Computed values

r2SCAN+rVV10 shifted to the HSE06 gap gives 2H-MoTe2 (space group P6_3/mmc) a refractive index at long wavelengths of 3.88, an electronic permittivity of 15.0, a refractive index at 589 nm of 4.94, a birefringence at long wavelengths of 0.780, a birefringence at 589 nm of 1.218 and an onset of direct absorption at 1 per μm of 1.40 eV. Experimentally, MoTe2 (P63/mmc) has a refractive index of 4.84 (2H, at 1550 nm, in the basal plane, spectroscopic ellipsometry), an electronic permittivity of 20.3 (2H, in the basal plane, infrared reflectivity) and a size of the birefringence of 1.54 (roughly, negative, for light of 1,550 nm, by spectroscopic ellipsometry, on exfoliated multilayer flakes).

r2SCAN+U shifted to the HSE06 gap gives rhombohedral CrV3P6O24 (space group R3) a refractive index at long wavelengths of 2.20, an electronic permittivity of 4.82, a refractive index at 589 nm of 2.63, a birefringence at long wavelengths of 0.052, a birefringence at 589 nm of 0.160 and an onset of direct absorption at 1 per μm of 1.94 eV.